{"compound": "Li2VF4", "space_group": "#74", "method": "r2SCAN+U", "remark": "without scattering by spins", "lattice thermal conductivity along the a axis at 300 K from the Boltzmann transport equation with r2SCAN+U [W m⁻¹ K⁻¹]": 4.66, "r2SCAN+U phonon thermal conductivity in the b direction at 300 K from the Boltzmann transport equation [W m⁻¹ K⁻¹]": 7.13, "r²SCAN+U Boltzmann transport lattice thermal conductivity κ_lat along [001] at 300 K [W m⁻¹ K⁻¹]": 5.32, "maximum directional κ_L at 300 K from the r2SCAN+U phonon Boltzmann transport equation [W m⁻¹ K⁻¹]": 7.13, "orientation-averaged κ_ph at 300 K with all elements monoisotopic (Boltzmann transport, r2SCAN with a Hubbard U correction) [W m⁻¹ K⁻¹]": 5.72}
{"compound": "Ca4MnO5", "space_group": "#12", "method": "r2SCAN+U, with PBEsol+U's ε∞", "ε_s": 19}
{"compound": "stannite CuZn2InSe4", "method": "DFT-HSE06", "calculated smallest valence-to-conduction band separation at the same k-point [eV]": 1.44}
{"compound": "Ag2BeGeSe4(110) surface", "space_group": "#82", "method": "DFT-r2SCAN", "surface energy [J/m^2]": 0.6}
{"compound": "Zr5Pb3(11-20) surface", "space_group": "#193", "method": "DFT-r2SCAN", "electron work function [eV]": 4.4}
{"compound": "HfVCl6", "space_group": "P-31c", "method": "r2SCAN+U+rVV10", "remark": "the magnetic order is undecided", "magnetization M [Bohr magnetons per atom]": 0.0}
{"compound": "ScPtP", "space_group": "#62", "method": "DFT-r2SCAN", "V/N [Å³ per atom]": 16}
{"compound": "MnGeF6", "space_group": "#225", "method": "r2SCAN+U", "calculated smallest valence-to-conduction band separation at the same k-point [eV]": 3.87}
{"compound": "FeSiB", "space_group": "#12", "method": "DFT-r2SCAN", "enthalpy of formation [eV per atom]": -0.2}
{"compound": "Mo", "space_group": "Im-3m", "lab value": "electron–phonon coupling constant 0.41 (bcc, by McMillan's formula, from McMillan equation with mu* = 0.13)", "method": "linear response in r2SCAN", "electron-phonon coupling parameter λ_el-ph": 0.43}
{"compound": "Sm2Sn2O7", "space_group": "#227", "lab value": "formation enthalpy -3059 kJ/mol (drop solution calorimetry with the oxides' enthalpies)", "method": "DFT-r2SCAN", "enthalpy of formation [eV per atom]": -2.8}
{"compound": "Sc2NiGaSi5", "space_group": "#38", "method": "DFT-r2SCAN", "magnetization M [Bohr magnetons per atom]": 0.0}
{"compound": "K2NiF4-type Ca2GeO4", "space_group": "I4/mmm", "method": "r2SCAN0", "calculated energy band gap [eV]": 6.6}
{"compound": "TlCu2Se3", "space_group": "#9", "method": "DFT-HSE06", "V/N [Å³ per atom]": 24}
{"compound": "Zr4MoN4", "space_group": "#87", "method": "DFT-r2SCAN", "lowest principal resistivity ρ_min at 300 K (phonon scattering only) [uOhm cm]": 31.24}
{"compound": "Fe2Pt5(31-2) surface", "space_group": "#15", "method": "DFT-r2SCAN", "surface energy [J/m^2]": 1.8}
{"compound": "β-GaO(OH)", "lab value": "GaO(OH) (α, Pnma): optical gap 5.27 eV (direct allowed transition, sol-gel dip-coated film on quartz, UV-VIS absorption)", "method": "G0W0 with the Bethe-Salpeter equation (from r2SCAN)", "calculated optical band gap (G0W0-BSE) [eV]": 5.73, "lowest direct excitonic transition energy from G₀W₀ and the Bethe–Salpeter equation [eV]": 5.73, "calculated exciton binding energy included in the optical gap [eV]": 0.29}
{"compound": "Hg3SeS2", "space_group": "Cc", "method": "DFT-HSE06", "remark": "k-mesh untested", "phonon thermal conductivity along a at 300 K from the BTE with HSE06 force constants [W m⁻¹ K⁻¹]": 0.71, "bb component of the lattice thermal conductivity tensor at 300 K (BTE with HSE06 force constants) [W m⁻¹ K⁻¹]": 0.73, "c-axis κ_l at T = 300 K obtained by solving the BTE at the HSE06 level [W m⁻¹ K⁻¹]": 0.71, "HSE06-BTE average κ_lat at 300 K with no isotope scattering [W m⁻¹ K⁻¹]": 0.71, "κ_ph at 300 K along the most thermally conductive direction, from the BTE at the HSE06 level [W m⁻¹ K⁻¹]": 0.73}
{"compound": "ScInO3", "space_group": "R-3", "system": "carriers: holes, level: amset-hse06, length: 16, thickness: 5, oxide: 1, gates: 2, supply: 0.7, off: -8", "method": "DFT-HSE06", "subthreshold swing (SS) of the p-channel transistor [mV per decade]": 74, "drain-induced barrier lowering (DIBL) of the p-channel transistor [mV/V]": 74, "hole mobility μ_h in the channel direction [cm2/V·s]": 12.1, "polar optical phonon scattering rate of holes in the channel [per ps]": 59.5}
{"compound": "CaC6", "space_group": "P63/mmc", "method": "DFT-r2SCAN", "1/α at 30.4 nm (TDDFT) [nm]": 20.0, "1/α at 58.4 nm (TDDFT) [nm]": 7.3, "TDDFT reflectance at 30.4 nm [%]": 2.42, "TDDFT reflectance at 58.4 nm [%]": 16.4}
{"compound": "Hg4SeS3", "space_group": "#160", "method": "DFT-r2SCAN", "crystal density [g cm⁻³]": 7.55, "decomposition energy (negative if stable) [meV/atom]": 29, "cohesive energy of the solid [eV per atom]": 1.87, "Fermi-level density of states [per eV per atom]": 0.01}
{"compound": "Cd3BeSe4", "space_group": "#215", "method": "r2SCAN+rVV10", "crystal density [g cm⁻³]": 5.47, "decomposition energy (negative if stable) [meV/atom]": 37, "cohesive energy of the solid [eV per atom]": 3.07}
{"compound": "RaF2", "space_group": "#225", "method": "DFT-HSE06", "calculated energy band gap [eV]": 8.0}
{"compound": "BaTm2NiO5", "space_group": "#62", "method": "DFT-r2SCAN", "crystal density [g cm⁻³]": 8.67, "decomposition energy (negative if stable) [meV/atom]": 2}